PBEsol gives a neutral O vacancy (next to 2 Ta and 1 V) in VTaO4 (I41md) (36-atom cell) an electronic DOS in a window of about ±0.4 eV centered on the Fermi energy of 0.363 states/eV per atom, a degree of spin polarisation around EF of 82.18 %, a total spin magnetic moment of the cell of 14 μB and a largest local spin magnetic moment μ_spin of 1.713 μB.
HSE06 gives neutral interstitial H in intermetallic MgLa2Sn8 (P4/mmm) (33-atom cell, μi = μi(pure element)) (remark: doubtful: it includes the strain energy of another functional's geometry) an energy of formation of 0.52 eV.
HSE06 predicts that a (11-20) slab of Ti2In2N (titanium indium nitride) (R-3m) (slab thickness = 10.9 Å) has a WF of 3.67 eV.
r²SCAN gives a neutral Te-on-Se antisite (site 1 of 3) in CdZn6Se3Te4 (R3m) (42-atom cell, from the pure elements) an energy of formation of 0.43 eV.
PBEsol gives Si substituting for In in Hf3InN (Cmcm) (1 in 6) an electronic DOS in a window of about ±0.4 eV centered on the Fermi energy of 0.481 states/eV per atom.
PBEsol gives intermetallic Cr4Ru8BeSn3 (Pm-3m) (remark: not the ground state) a density of 10.37 g cm⁻³, an avg. NN distance rNN of 2.565 Å, a unit-cell parameter a of 6.048 Å, an average nearest-neighbor distance around Sn (CN = 8) of 2.657 Å and an average nearest-neighbor distance around Be (CN = 8) of 2.510 Å.
r2SCAN+D3(BJ) gives an isolated sheet of AsP (P2/m) (2-layer stack) an E_vac − E_VBM of 5.55 eV.
optPBE-vdW predicts that a Cd-for-Zn substitution (site 1 of 3) in HgZn2O3 (mercury zinc oxide) (Fdd2) (substituted fraction x = 1/8) (remark: doubtful: it includes the strain energy of another functional's geometry) has a substitution energy E_sub of 0.77 eV.
MS-PBEl gives a (110) slab of ordered W0.5Mo0.5Si (P4mm) (slab thickness = 13.4 Å) a calculated energy gap of 0.00 eV.
PET-MAD-S 1.6 (machine-learned potential) predicts that Rh substituting for Si (6-fold site) in Pt2Si3 (P63/mmc) (1 in 18) has a substitution energy E_sub of 0.12 eV.
PBEsol gives a (110) slab of intermetallic Mo2RhNi (Pmmm) (slab thickness = 11.0 Å) a WF of 5.06 eV.
MS0 gives a (110) slab of AuO (gold oxide) (I4_1/a) (slab thickness = 12.0 Å) (remark: doubtful: it includes the strain energy of another functional's geometry) a specific surface energy of 0.58 J m⁻².
LDA predicts that the (001) surface of LiCaAs (Pnma) (11.8 Å film) has an E_vac − E_VBM of 2.90 eV.
r2SCAN+rVV10+SOC predicts that a neutral Pb vacancy (next to 3 Se and 3 Te) in Pb8SSe3Te4 (R-3m) (32-atom cell, μi = μi(pure element)) (remark: doubtful: it includes the strain energy of another functional's geometry) has an energy of formation of 2.14 eV.
vdW-DF-cx gives a (110) slab of intermetallic PdNiCu (I4mm) (slab thickness = 3.7 Å) a WF of 4.87 eV.
r2SCAN+D3(BJ) predicts that a (010) slab of Sr2SnO2S2 (C2/m) (slab thickness = 9.5 Å) has a CBM depth below vacuum of 1.71 eV.
r²SCAN gives a (110) slab of intermetallic Sc3ZnAl2 (P4/mmm) (slab thickness = 7.0 Å) (remark: doubtful: the cells may differ in a second way, such as a distortion that only some of them made, so their differences needn't come from the stated change) a specific surface energy of 1.44 J m⁻².
MS0 gives As substituting for Si in Mg3Y3PtSi2 (P31m) (1 in 12) an electronic DOS in a window of about ±0.4 eV centered on the Fermi energy of 0.338 states/eV per atom.
LDA gives a (101) surface slab of intermetallic Pt4Ag (film thickness ~10 Å, {531}-oriented with respect to the parent cubic axes) an electronic DOS in a window of about ±0.2 eV centered on the Fermi energy of 1.569 states/eV per atom.
In experiments on CrSi2 (hexagonal C40, P6222), the band gap is 0.4 eV (quoted from earlier experiments). HSE12s predicts that CrSi2 (chromium silicide) (Fddd) has a calculated energy gap of 0.60 eV.
PET-OMat-S (machine-learned potential) predicts that CoGa2Al6 (P-62m) (remark: without LO-TO splitting) has a highest optical phonon frequency at Γ of 312 cm-1.
PBEsol+DMFT gives TaWCo6 (Pmm2) a largest persistent d-electron local moment in the paramagnet of 0.360 μB, a maximum short-time (τ = 0) d-shell moment of 1.466 μB and a quasi-particle mass in units of the bare band mass of 1.543.
r2SCAN-L gives P substituting for N (site 2 of 3) in Ti3VCN3 (R3m) (1 in 12) (remark: doubtful: it includes the strain energy of another functional's geometry) a substitution energy E_sub of 3.19 eV.
HSE06 predicts that the (0001) surface of VMo4 (R-3m) (4.5 Å film) has a calculated energy gap of 0.00 eV.
r²SCAN predicts that a (11-20) slab of Sb4Te3 (R-3m) (slab thickness = 10.8 Å) has a WF of 4.68 eV.
r2SCAN+D3(BJ)-ATM predicts that a Cu-for-Zn substitution in Au2ZnAt4 (P-42m) (substituted fraction x = 1/4) has a substitution energy E_sub of 1.21 eV.
r2SCAN+D3(BJ) predicts that intermetallic Pt3Cu4 (R3m) has an electronic DOS in a window of about ±0.2 eV centered on the Fermi energy of 0.459 states/eV per atom.
r2SCAN+D3(BJ)-ATM predicts that a (010) slab of YGe2NbO6 (Amm2) (slab thickness = 6.2 Å) has a CBM depth below vacuum of 3.15 eV.
PBEsol gives Ni substituting for Si in TiSi2 (P3212) (1 in 18) an electronic DOS in a window of about ±0.4 eV centered on the Fermi energy of 0.556 states/eV per atom.
PBEsol predicts that a (11-20) slab of Mn4NiAuN2 (manganese nickel gold nitride) (P-6m2) (slab thickness = 7.0 Å) has a net magnetic moment μ of 1.30 Bohr magnetons per atom.
r2SCAN+rVV10+SOC gives a (110) slab of intermetallic Sc2PdAg (Fm-3m) (slab thickness = 9.4 Å) a WF of 3.60 eV.
r²SCAN gives a (110) film of Sc2NiGa (about 9 Å thick (on the ordered crystal's own axes)) a WF of 3.75 eV.